Computed values

Calculations on Nb2PbC [P6_3/mmc] with HSE12 yield a volume of 16 Å³ per atom.
With MACE-MPA-0 (machine-learned potential), we obtain for RbCN [Pmmn] a volume of 26 Å³ per atom.
Calculations on Ca2Pd2Li [Immm] with HSE06 hybrid DFT yield a volume of 22 Å³ per atom.
Calculations on TiNbCAs [P-6m2] with optB88-vdW yield a volume of 14 Å³ per atom.
With DFT-LDA, we obtain for cubic perovskite LaAlO3 a volume of 11 Å³ per atom. When it is measured, the volume is 11.11 Å³/atom (diffraction).
With r2SCAN meta-GGA, we obtain for Sr3Sc2Cu2O5Se2 [I4/mmm] a volume of 16 Å³ per atom.
With r2SCAN meta-GGA, we obtain for Rb2PdHg2Cl8 [C2/m] a volume of 28 Å³ per atom. As measured, it has a volume of 27.85 Å³/atom (diffraction).
Calculations on K2CdBr2Cl2 [C2/m] (-1.5% biaxial strain in the (001) plane) with DFT (PBEsol) yield a volume of 29 Å³ per atom.
Calculations on PbSnO3 [R-3] with MACE-MPA-0 (machine-learned potential) (remark: doubtful: it relaxed to a cell whose proportions differ from the given one's by over 8%) yield a volume of 19 Å³ per atom. In experiments on PbSnO3 (Fd-3m), the volume is 15.39 Å³/atom (diffraction).
Calculations on V6ZnAu [Pm-3] with r2SCAN+rVV10 yield a volume of 14 Å³ per atom.
With DFT (PBEsol), we obtain for Sr2Au3Ge [R-3m] a volume of 22 Å³ per atom.
With r2SCAN meta-GGA, we obtain for Ag2MgI4 [P-42m] a volume of 38 Å³ per atom.
Calculations on WMnCoGa [I4/mmm] with r2SCAN meta-GGA yield a volume of 12 Å³ per atom.
Calculations on Ge6SiC [R3m] (-1% uniaxial strain along [0001]) with HSE06 hybrid DFT yield a volume of 20 Å³ per atom.
Calculations on ordered Mg0.2Cd0.4Zn0.4O [R3m] with SevenNet-0+D3(BJ) (machine-learned potential) yield a volume of 14 Å³ per atom.
With HISS, we obtain for Ti2MoAlN2 [Imm2] a volume of 12 Å³ per atom.